SevenNet-l3i5+D3(BJ) (machine-learned potential) run on InN₅Sc₄ [No. 166] finished: lowest optical phonon at the zone centre (negative if imaginary) = 98.65 cm⁻¹
DFT (PBE) run on K2TaNbO6 [R3m], +1.5% biaxial strain in the (0001) plane finished: energy relative to the unstrained cell = 4.583 meV/atom, mean in-plane stress, positive in tension = 3.861 GPa
DFT (PBEsol) run on Si₃Sn₅ [No. 8] finished: energy of formation = 0.14 eV/atom
MACE-MPA-0+D3(BJ) (machine-learned potential) run on GeO₄Sn [No. 31], +4.5% uniaxial strain along [100] finished: volume = 11.1 Å³/atom
WC run on AgIn₂Sn [No. 123], on the lattice of In2CuSn finished: density of states within about 0.2 eV of the Fermi level = 0.386 states/eV per atom, mean Fermi velocity = 8.314 10⁵ m/s
r2SCAN+D3(BJ) run on 4H-CSi finished: energy relative to the R3m structure = 0.10 meV/atom
r2SCAN meta-GGA run on MgZn3SSe3 [Pm], +1% biaxial strain in the (001) plane finished: lattice constant a = 8.100 Å, lattice constant b = 4.047 Å, lattice constant c = 11.16 Å, density = 4.441 g/cm³, mean distance to the nearest neighbour = 2.431 Å, shortest distance from S to its first shell of neighbours = 2.356 Å
PBE+D3(BJ) run on MoSSe [No. 187], +3.6% shear strain between [1-100] and [11-20] finished: theoretical smallest direct gap = 0.886 eV
PET-OMat-S (machine-learned potential) run on NdPbSn₂ [No. 123] finished: energy of formation = -0.45 eV/atom
B3LYP run on B20 GeRu [No. 198] (remark: doubtful: the step to a band edge, which was taken from another method's bands, may not hold here) finished: theoretical band gap = 0.97 eV; vs experimental value: band gap = 0.15 eV (B20 cubic, ceramic, electrical resistivity)
PBE0@PBE run on Ga2AlAs3 [Imm2] finished: theoretical smallest direct gap = 2.329 eV
MACE-MPA-0 (machine-learned potential) run on AgCu₂Ga [No. 123] (remark: doubtful: it relaxed to a cell whose proportions differ from the given one's by over 8%) finished: bulk modulus = 103 GPa